{"compound": "Y4AsS3", "space_group": "I4/mmm", "method": "DFT (r2SCAN)", "calculated density [g/cc]": 4.96, "formation energy with respect to competing phases [meV/atom]": -1, "cohesive energy of the solid [eV/atom]": 5.69, "N(EF) [per eV per atom]": 0.41}
{"compound": "rhombohedral BiAlO3", "space_group": "R3c", "method": "phonons at Γ and the response to a field (r2SCAN)", "static relative permittivity supplied to AMSET": 47.5, "effective polar-optical-phonon (POP) energy [meV]": 59}
{"compound": "Ba4Ga3Si", "space_group": "Pmm2", "method": "DFT (r2SCAN)", "calculated density [g/cc]": 4.69, "formation energy with respect to competing phases [meV/atom]": 35, "cohesive energy of the solid [eV/atom]": 3.14, "N(EF) [per eV per atom]": 0.40}
{"compound": "LiGaSe2", "space_group": "Pna21", "method": "HSE06 with spin-orbit coupling where it matters, at 300 K", "hole density-of-states effective mass (HSE06) [m_0]": 0.78}
{"compound": "Sb2Se", "space_group": "P-3m1", "method": "r2SCAN+rVV10", "calculated density [g/cc]": 6.14, "formation energy with respect to competing phases [meV/atom]": 19, "cohesive energy of the solid [eV/atom]": 2.89, "N(EF) [per eV per atom]": 0.04}
{"compound": "LaBi3Te6", "space_group": "P21/m", "system": "(10-1) surface", "method": "r2SCAN+rVV10", "surface energy γ [J/m2]": 0.31}
{"compound": "Ti4Ge3Si", "space_group": "P21/m", "system": "(012) surface", "method": "DFT (r2SCAN)", "electron work function [eV]": 4.06}
{"compound": "Li4Sn", "space_group": "R-3m", "method": "DFT (r2SCAN)", "r2SCAN plasma frequency [eV]": 3.61, "r2SCAN resistivity of a square wire of width 8 nm at room temperature [μΩ cm]": 60.0, "electron-phonon resistivity at 77 K in the Ziman approximation [μΩ cm]": 6.99, "Drude relaxation time at room temperature (r2SCAN) [fs]": 9.4, "temperature coefficient of resistivity (TCR) due to electron-phonon scattering at room temperature, calculated with r2SCAN [% per K]": 0.369, "resistivity anisotropy ρ_max/ρ_min (r2SCAN)": 1.56}
{"compound": "monoclinic Lu2O3", "space_group": "C2/m", "method": "DFT (r2SCAN)", "largest eigenvalue of κ_lat (r2SCAN, phonon BTE, T = 300 K) [W/(m·K)]": 6.14}
{"compound": "BaSrMgAs2", "space_group": "Cmc2_1", "method": "r2SCAN+rVV10", "total magnetic moment per atom [Bohr magnetons per atom]": 0.00}
{"compound": "TiW5", "space_group": "Cmmm", "system": "(151) surface", "method": "DFT (r2SCAN)", "electron work function [eV]": 4.44}
{"compound": "CrSbS3", "space_group": "Pnma", "method": "Boltzmann equation in r2SCAN+rVV10", "fraction of the phonon thermal conductivity carried by interband tunneling at room temperature (r2SCAN BTE) [%]": 5.15, "r2SCAN BTE mode-averaged phonon linewidth normalized by frequency at room temperature [%]": 1.69}
{"compound": "LiAuS", "space_group": "Fddd", "method": "r2SCAN+rVV10", "E_form [eV/atom]": -0.79}
{"compound": "chalcopyrite MgGeAs2", "method": "full matrix elements in PBEsol, on HSE06's bands", "full-matrix-element hole mobility [cm² V⁻¹ s⁻¹]": 580}
{"compound": "chalcopyrite ZnSiP2", "space_group": "I-42d", "method": "hybrid DFT (HSE06)", "V/N [Å³ per atom]": 19.1}
{"compound": "GeV3O9", "space_group": "P4212", "method": "r2SCAN+U", "maximum local moment m_max [Bohr magnetons]": 0.67, "magnetisation μ0M [T]": 0.00, "E(lowest non-FM order) − E(FM) [meV per magnetic atom]": -7}
{"compound": "Mg(ClO4)2", "space_group": "P2_1/c", "method": "G0W0 with the Bethe-Salpeter equation (from r2SCAN)", "calculated optical energy gap from BSE on top of G0W0 [eV]": 7.97, "energy of the lowest-lying direct excitonic state at the G₀W₀+BSE level [eV]": 7.98, "calculated Eb of the optical-gap exciton [eV]": 2.13}
{"compound": "Cd2ZnS3", "space_group": "Cmc2_1", "system": "temperature: 300", "method": "Boltzmann equation in r2SCAN+rVV10", "average lattice thermal conductivity at room temperature from the Boltzmann transport equation with r2SCAN [W/(m·K)]": 7.75, "lattice thermal conductivity along the least conductive direction at room temperature (BTE, r2SCAN) [W/(m·K)]": 7.34, "κL,max/κL,min at room temperature (r2SCAN, BTE)": 1.11, "r2SCAN BTE mode-averaged phonon linewidth normalized by frequency at room temperature [%]": 0.89, "fraction of the phonon thermal conductivity carried by interband tunneling at room temperature (r2SCAN BTE) [%]": 1.11}
{"compound": "InGeTe2", "space_group": "R-3m", "method": "r2SCAN+rVV10", "total magnetic moment per atom [Bohr magnetons per atom]": 0.00}
{"compound": "Pb2Ti3O8", "space_group": "C2/m", "method": "derived from perturbation theory for the dielectric response (r2SCAN)", "refractive index for light polarised along the slowest principal axis": 2.44, "max. principal BEC of Ti [e]": 8.19}
{"compound": "CdSiP2", "space_group": "I-42d", "method": "HSE06+D3", "V/N [Å³ per atom]": 20.5}
{"compound": "Bi10Te3", "space_group": "R-3m", "method": "Meep, on r2SCAN", "extinction ratio of the wire-grid polarizer at 193 nm [dB]": 7.4, "WGP transmittance T at λ = 193 nm [%]": 20}
{"compound": "Sr4As2O(101) slab", "space_group": "I4/mmm", "method": "r2SCAN+rVV10", "surface energy γ [J/m2]": 0.78}
{"compound": "Ti3GaO", "space_group": "Cmcm", "method": "DFT (r2SCAN)", "V/N [Å³ per atom]": 13.4}
{"compound": "Y3Ni2Cu9", "space_group": "Immm", "method": "DFT (r2SCAN)", "calculated density [g/cc]": 7.48, "formation energy with respect to competing phases [meV/atom]": 44, "cohesive energy of the solid [eV/atom]": 4.24, "N(EF) [per eV per atom]": 0.46}
{"compound": "RbH2I3O9", "space_group": "P1", "method": "HSE06+D3", "V/N [Å³ per atom]": 14.5, "experiment": "volume = 15.07 Å³/atom (293 K, diffraction)"}
{"compound": "Cs2Mg3Te4", "space_group": "Ibam", "method": "r2SCAN+rVV10", "calculated density [g/cc]": 4.19, "formation energy with respect to competing phases [meV/atom]": -55, "cohesive energy of the solid [eV/atom]": 3.12}
{"compound": "GaO", "space_group": "Imm2", "method": "DFT (r2SCAN)", "calculated density [g/cc]": 4.65, "formation energy with respect to competing phases [meV/atom]": 37, "cohesive energy of the solid [eV/atom]": 4.57}
{"compound": "Al4SiO8", "space_group": "C2/m", "method": "hybrid DFT (HSE06)", "V/N [Å³ per atom]": 9.5}
{"compound": "La4Pt2Bi", "space_group": "I-42d", "method": "r2SCAN+rVV10, from the optical spectrum", "free-carrier plasma energy [eV]": 2.06}
{"compound": "Nb2CuAl3", "space_group": "P4332", "method": "r2SCAN, from the optical spectrum", "free-carrier plasma energy [eV]": 1.94}
{"compound": "Co3Ni", "space_group": "P63/mmc", "method": "DFT (r2SCAN)", "calculated density [g/cc]": 9.22, "formation energy with respect to competing phases [meV/atom]": -9, "cohesive energy of the solid [eV/atom]": 4.73, "N(EF) [per eV per atom]": 0.50}